Computed values

Formula; Symmetry; System; Theory; Result; experiment
ScRh3B; I4mm; no spin; DFT-r2SCAN; volume per atom 14 Å³ per atom; ScRh3B (Pm-3m): volume 13.56 Å³/atom (diffraction)
Na1 P1 Zn1; P4/nmm, tetragonal; gap: HSE06, wavelength: 589, thickness: 500; r2SCAN with independent particles and HSE06's gap, at long wavelengths; "long-wavelength refractive index (IPA) 2.80; zero-frequency birefringence at the independent-particle level 0.158"; -
Ti4Al3C2; P3m1; -; DFT-r2SCAN; theoretical electronic band gap 0.0 eV; -
CuAlCl4 (cuprous aluminum chloride); Pc, monoclinic; -; DFT-HSE06; theoretical electronic band gap 4.7 eV; CuAlCl4 (P-42c): optical gap 4.39 eV (powder, diffuse reflectance)
Ac1 Al5 Ni2; Immm, orthorhombic; -; DFT-r2SCAN; volume per atom 18 Å³ per atom; -
MgAl2O4 (magnesium aluminum oxide); Imma, orthorhombic; -; DFT-r2SCAN; "G-modulus 131 GPa; modulus of elasticity 326 GPa"; "MgAl2O4 (Fd-3m): shear modulus 112 GPa (ceramic, 298 K, extrapolated to zero porosity); MgAl2O4 (spinel, Fd-3m): Young's modulus 275 GPa (polycrystal, 293 K)"
LuGeCl7; R-3; -; HSEsol; magnetization M 0.0 μB per atom; -
Hf1 N2 Nb2; R-3m, rhombohedral; -; DFT-PBE; "density 10.04 g/cm3; energy relative to competing phases 93 meV/atom; cohesive energy of the solid 7.32 eV per atom; electronic density of states at the Fermi level N(EF) 0.43 per eV per atom"; -
Fe1 Mn1 Na1 O3; C222, orthorhombic; -; r2SCAN+U; E_form -1.8 eV per atom; -
Al2AsP; I-42d; -; DFT-r2SCAN; minimum direct band gap in r2SCAN (starting point of the model) 1.83 eV; -
Au3 Sb4 Y3; I-43d, cubic; -; GLLB-SC; theoretical bandgap Eg from the GLLB-SC potential 0.90 eV; -
Cs2PdI4Br2; I4/mmm; -; DFT-r2SCAN; E_form -1.0 eV per atom; -
Rb3NaO2; Ibam; -; DFT-HSE06; theoretical direct gap Eg^dir 2.39 eV; -
La2IrAs2; P63/mmc; -; DFT-r2SCAN; magnetization M 0.1 μB per atom; -
zinc-blende cuprous chloride; -; -; r2SCAN+U; volume per atom 19 Å³ per atom; volume 19.90 Å³/atom (diffraction)
B1 H1 S1; P213, cubic; -; DFT-PBE; volume per atom 11 Å³ per atom; -